formula	space group	case	lab value	method	remark	result
S<sub>7</sub>Sn<sub>3</sub>TeZr	P3m1	-	-	HSE06	-	density of states within about 0.4 eV of the Fermi level 0.121 states/eV per atom
L10 MnPt	-	-	ordered moment = 4.3 μB (powder, for Mn, 295 K, neutron diffraction)	PBEsol+SOC	doubtful: the run may have ended in a false, metastable or unconverged electronic or spin state	density of states within about 0.4 eV of the Fermi level 0.655 states/eV per atom; largest spin moment on one atom 3.421 μB
MnTe	P6<sub>3</sub>/mmc	-	ordered moment = 4.62 μB (for Mn, at 2 K, by neutron diffraction, on a single crystal)	PBEsol	not the ground state	density of states within about 0.4 eV of the Fermi level 1.048 states/eV per atom; spin polarisation near the Fermi level -42.00 %; largest spin moment on one atom 3.449 μB
Al3B5N5As3	P3m1	-	-	N12-SX	-	density of states within about 0.4 eV of the Fermi level 0.066 states/eV per atom
In3Ga3PSb5	Pmm2	-2.4% biaxial strain in the (001) plane	-	N12-SX	-	density of states within about 0.4 eV of the Fermi level 0.296 states/eV per atom
Au<sub>6</sub>BiIn<sub>5</sub>	R32	+4.5% axial strain along [1-100] at fixed cross-section	-	LDA	-	density of states within about 0.4 eV of the Fermi level 0.394 states/eV per atom
C<sub>3</sub>Ge<sub>4</sub>Si<sub>5</sub>	P3m1	-	-	r2SCAN	-	density of states within about 0.4 eV of the Fermi level 0.101 states/eV per atom
CoLi<sub>9</sub>Mg<sub>2</sub>O<sub>3</sub>	P-3m1	-	-	vdW-DF-cx	-	density of states within about 0.4 eV of the Fermi level 0.520 states/eV per atom; spin polarisation near the Fermi level -52.64 %; largest spin moment on one atom 1.502 μB
Au3Cu	P21/m	-	-	HSE06	-	density of states within about 0.4 eV of the Fermi level 0.231 states/eV per atom
AlFe<sub>2</sub>Pt<sub>3</sub>	Cmmm	in the ferromagnetic phase	-	MS0	-	density of states within about 0.4 eV of the Fermi level 0.445 states/eV per atom; spin polarisation near the Fermi level -40.30 %; largest spin moment on one atom 3.201 μB
Bi<sub>2</sub>SbZr<sub>3</sub>	Cmcm	[010] axis strained uniaxially by -3%	-	SOGGA	-	density of states within about 0.4 eV of the Fermi level 0.664 states/eV per atom
AgCr<sub>4</sub>O<sub>8</sub>Zn	F-43m	-	-	HSE06	-	density of states within about 0.4 eV of the Fermi level 0.236 states/eV per atom; spin polarisation near the Fermi level 99.69 %
CdMg<sub>2</sub>Se<sub>4</sub>Sn	C2	-	-	HLE17	-	density of states within about 0.4 eV of the Fermi level 0.036 states/eV per atom
InZrN2	P4/mmm	-	-	r2SCAN	-	density of states within about 0.4 eV of the Fermi level 0.285 states/eV per atom
AlCu<sub>10</sub>Pt	P-62m	at the lattice parameters of Cu<sub>10</sub>AlIn	-	r2SCAN	-	density of states within about 0.4 eV of the Fermi level 0.348 states/eV per atom
BiNiV	P6<sub>3</sub>/mmc	-	-	rMS-RPBEl	not the ground state	density of states within about 0.4 eV of the Fermi level 0.865 states/eV per atom; spin polarisation near the Fermi level 13.73 %; largest spin moment on one atom 1.719 μB
Ge<sub>3</sub>Sc<sub>4</sub>Si<sub>5</sub>	Cm	-	-	HSE06	-	density of states within about 0.4 eV of the Fermi level 0.326 states/eV per atom
O<sub>8</sub>Ti<sub>3</sub>W	Immm	+2.4% isotropic strain within the (001) plane	-	r2SCAN	doubtful: the average over energy may be far from the value at the Fermi level itself, and can even change the other way	density of states within about 0.4 eV of the Fermi level 0.388 states/eV per atom
CrPdPtRh	P4mm	-	-	r2SCAN	-	density of states within about 0.4 eV of the Fermi level 0.819 states/eV per atom; largest spin moment on one atom 2.788 μB
RhTi	Pmma	-	-	HSEsol	-	density of states within about 0.4 eV of the Fermi level 0.627 states/eV per atom
SiGe8C7	P3m1	-	-	r2SCAN+rVV10	-	density of states within about 0.4 eV of the Fermi level 0.195 states/eV per atom
PuIn3	P4/mmm	+2.4% biaxial strain in the (001) plane	-	HSE06	not the ground state	density of states within about 0.4 eV of the Fermi level 0.410 states/eV per atom; largest spin moment on one atom 4.968 μB
CuRu<sub>2</sub>Ti<sub>3</sub>	P4/mmm	-	-	r2SCAN	-	density of states within about 0.4 eV of the Fermi level 0.639 states/eV per atom
WTa3Te8	P-6m2	at 2 GPa	-	optB88-vdW	-	density of states within about 0.4 eV of the Fermi level 0.576 states/eV per atom
Mo<sub>2</sub>STe<sub>7</sub>V<sub>2</sub>	P3m1	[0001] axis strained uniaxially by +0.5%	-	TASK	-	density of states within about 0.4 eV of the Fermi level 0.329 states/eV per atom; spin polarisation near the Fermi level 23.37 %; largest spin moment on one atom 1.649 μB
Ni<sub>2</sub>P<sub>4</sub>Pd<sub>2</sub>Ti<sub>3</sub>	Pm	-	-	SCAN+rVV10	-	density of states within about 0.4 eV of the Fermi level 0.393 states/eV per atom
CoIn<sub>12</sub>Ni	I4/mmm	+1.5% isotropic strain within the (110) plane	-	MGGAC	-	density of states within about 0.4 eV of the Fermi level 0.550 states/eV per atom
Ta2Ni5Pd5	Pmmm	-2% uniaxial strain along [010]	-	BEEF-vdW	-	density of states within about 0.4 eV of the Fermi level 0.789 states/eV per atom; energy relative to the unstrained cell 2.716 meV/atom; uniaxial stress, positive in tension -3.048 GPa
Ta2Cr2AlC3	P63/mmc	+1% biaxial strain in the (0001) plane, other dimensions held	-	PBEsol	-	density of states within about 0.4 eV of the Fermi level 0.473 states/eV per atom; spin polarisation near the Fermi level 9.65 %; largest spin moment on one atom 1.073 μB; energy relative to the unstrained cell 3.115 meV/atom; mean in-plane stress, positive in tension 4.782 GPa
PbPdS	Pca2<sub>1</sub>	-	-	PBEsol	-	density of states within about 0.4 eV of the Fermi level 0.287 states/eV per atom; shear modulus (Hill average) 34.04 GPa; Young's modulus (Hill average) 91.58 GPa; Poisson's ratio (Hill average) 0.345; longitudinal speed of sound in a polycrystal 3.894 km/s; transverse speed of sound in a polycrystal 1.893 km/s
C<sub>5</sub>MoSi<sub>2</sub>Ti<sub>2</sub>	P3m1	P3m1 site ordering, fraction of unlike pairs = 25%	-	vdW-DF3-opt1	-	density of states within about 0.4 eV of the Fermi level 0.319 states/eV per atom
BaSrRu2O6	P63/mmc	-	-	rMS-RPBEl	-	density of states within about 0.4 eV of the Fermi level 0.573 states/eV per atom